DFT results

Formula, Space group, Method, Enthalpy of formation [eV atom⁻¹], experiment
hafnium orthosilicate (HfSiO4), No. 125, r²SCAN, -3.3, "HfSiO4 (I41/amd): formation enthalpy = -2050 kJ/mol (powder, 298 K, drop solution calorimetry)"
InTi3, No. 139, r²SCAN, -0.2, -
PdAlSrGe2, No. 119, r2SCAN+SOC, -0.6, -
CaCd2Ga2N4, Cm, PBEsol+D3, -0.5, -